{"compound": "GaS", "space_group": "R-3m", "system": "at 2 GPa", "method": "mBEEF", "calculated energy gap [eV]": 2.06, "observed": "GaS (3-layer polytype, R-3m): band gap 2.55 eV (film, room-temperature photoluminescence)"}
{"compound": "GdInS2", "space_group": "R-3m", "method": "DFT-HSE06", "net spin moment [μB per atom]": 1.75}
{"compound": "HfGeSi2O8", "space_group": "P3", "system": "+1.6% biaxial strain in the (0001) plane", "method": "DFT-PBEsol", "elastic strain energy [meV/atom]": 0.698, "mean in-plane stress σ_∥ (positive = tensile) [GPa]": 0.617}
{"compound": "Al4PAs3", "space_group": "Amm2", "method": "PET-OMAD-S+D3(BJ) (machine-learned potential)", "bulk modulus K [GPa]": 77}
{"compound": "cesium nickel fluoride (Cs2NiF5)", "space_group": "P4/mmm", "method": "DFT-HSE06", "remark": "doubtful: it includes the strain energy of another functional's geometry", "ΔE_f [eV/atom]": -2.53}
{"compound": "intermetallic Mg4RhCu2Ag", "space_group": "R-3m", "method": "DFT-PBEsol", "average volume per atom [Å3/atom]": 15.6}
{"compound": "Ba3ScRu2O9", "space_group": "P-3m1", "method": "DFT-PBEsol", "average volume per atom [Å3/atom]": 12.9}
{"compound": "SrCd3Au4", "space_group": "P3m1", "method": "PET-OMAD-S (machine-learned potential)", "remark": "without LO-TO splitting", "highest phonon wavenumber at q = 0 (without LO–TO splitting) [cm-1]": 157}
{"compound": "TlGeS3", "space_group": "P-31m", "method": "rev-vdW-DF2", "minimum optical phonon frequency ω_min at the Γ point (imaginary modes negative) [cm-1]": 22.17}
{"compound": "La2Fe4AsPN2", "space_group": "Amm2", "system": "no spin", "method": "r²SCAN-L", "density of electronic states g(E) within roughly 0.4 eV on either side of the Fermi level [states/eV per atom]": 0.771}
{"compound": "indium aluminum phosphide (In3Al2P5)", "space_group": "R-3m", "method": "WC", "ΔE_f [eV/atom]": -0.15}
{"compound": "yttrium tungsten nitride (YWN3)", "space_group": "Pmc2_1", "method": "DFT-HSE06", "E_onset (α = 10 μm⁻¹) [eV]": 3.361, "R(589 nm) [%]": 27.32, "index of refraction n for 589 nm light": 3.190, "optical extinction coefficient at a wavelength of 589 nm": 0.000, "index of refraction n for 193 nm light": 2.746, "optical extinction coefficient at a wavelength of 193 nm": 1.842}
{"compound": "rubidium indium iodide (RbIn3I4)", "space_group": "Cmmm", "method": "SevenNet-0 (machine-learned potential)", "average volume per atom [Å3/atom]": 47.6}
{"compound": "Ga7AlTe3Se5", "space_group": "P3m1", "method": "TASK", "m_e* [m_e]": 0.59}
{"compound": "Mg2PN3", "space_group": "Cmce", "method": "PET-OMat-S (machine-learned potential)", "ΔE_f [eV/atom]": -0.82}
{"compound": "HfNb2Cr2N5", "space_group": "Imm2", "method": "TASK", "density of electronic states g(E) within roughly 0.2 eV on either side of the Fermi level [states/eV per atom]": 0.421, "spin polarization near the Fermi level [%]": 15.08, "largest single-site spin moment (m_max) [μ_B]": 3.308}
{"compound": "intermetallic Zr5Cu2Al", "space_group": "I4/mmm", "method": "PET-OMat-S (machine-learned potential)", "minimum optical phonon frequency ω_min at the Γ point (imaginary modes negative) [cm-1]": 80.55}
{"compound": "LaZnPO", "space_group": "R-3m", "method": "LDA (VWN)", "calculated energy gap [eV]": 0.98, "observed": "LaZnPO (phase not stated): optical gap 1.7 eV (direct allowed; weak absorption tail below 3 eV, assigned with bulk data and calculations, optical absorption)"}
{"compound": "Sn2SiPTe2", "space_group": "P-4m2", "method": "r²SCAN+rVV10", "ΔE_f [eV/atom]": 0.17}
{"compound": "beta-diarsenic tritelluride", "space_group": "R-3m", "system": "(0001)-plane biaxial strain: +0.75%", "method": "HSE06+D3", "calculated energy gap [eV]": 0.36, "observed": "unstrained As2Te3 (amorphous): optical gap 0.82 eV (298 K, Tauc gap)"}
{"compound": "cesium yttrium scandium telluride (Cs2YScTe4)", "space_group": "P-3m1", "method": "DFT-PBEsol", "m_e* [m_e]": 0.53}
{"compound": "zirconium titanium silicide (ZrTiSi2)", "space_group": "Pmm2", "method": "DFT-PBEsol", "ΔE_f [eV/atom]": -0.60}
{"compound": "Ti2MoSiGe5", "space_group": "C2", "method": "SCAN+rVV10", "density of electronic states g(E) within roughly 0.2 eV on either side of the Fermi level [states/eV per atom]": 0.303}
{"compound": "ilmenite-type zinc metasilicate", "system": "ε_[0001] = +2.4%, uniaxial", "method": "DFT-r2SCAN", "elastic strain energy [meV/atom]": 4.423, "σ (uniaxial, tension positive) [GPa]": 6.729}
{"compound": "HfZrPt2AlBi", "space_group": "I-4", "system": "ε_[001] = -2%, uniaxial", "method": "DFT-r2SCAN", "m_e* [m_e]": 0.70}
{"compound": "zinc-blende CuCl", "space_group": "F-43m", "method": "DFT-r2SCAN", "density ρ [g/cc]": 4.275, "⟨d_NN⟩ [Å]": 2.320, "lattice parameter a [Å]": 5.358, "⟨d⟩ from the Cl site to its 4 NNs [Å]": 2.320, "observed": "density 4.14 g/cm³ (γ, zincblende), a = 5.41 Å (zincblende (B3), 298 K)"}
{"compound": "Ti3S3Se2Te", "space_group": "P3m1", "method": "GFN1-xTB (tight binding)", "remark": "doubtful: it relaxed to a cell whose proportions differ from the given one's by over 8%", "density of electronic states g(E) within roughly 0.2 eV on either side of the Fermi level [states/eV per atom]": 1.120}
{"compound": "MoTaS2Se2", "space_group": "P-6m2", "method": "rev-vdW-DF2", "ΔE_f [eV/atom]": -0.94}
{"compound": "intermetallic VCo2Sn", "space_group": "Fm-3m", "method": "HSE12s", "remark": "doubtful: the cell isn't fully relaxed", "calculated energy gap [eV]": 0.00}
{"compound": "intermetallic SrAg3Al2", "space_group": "P6/mmm", "system": "ε_[0001] = +3%, uniaxial", "method": "DFT-r2SCAN", "density of electronic states g(E) within roughly 0.2 eV on either side of the Fermi level [states/eV per atom]": 0.428, "σ (uniaxial, tension positive) [GPa]": 2.846}
{"compound": "Ag2CoSiTe4", "space_group": "I-42m", "method": "DFT-r2SCAN", "density ρ [g/cc]": 5.772, "⟨d_NN⟩ [Å]": 2.616, "lattice parameter a [Å]": 6.034, "c [Å]": 12.85, "⟨d⟩ from the Co site to its 4 NNs [Å]": 2.616}
{"compound": "Sr2Ag2CoO2Se2", "space_group": "I4/mmm", "method": "DFT-HSE06", "calculated energy gap [eV]": 0.00}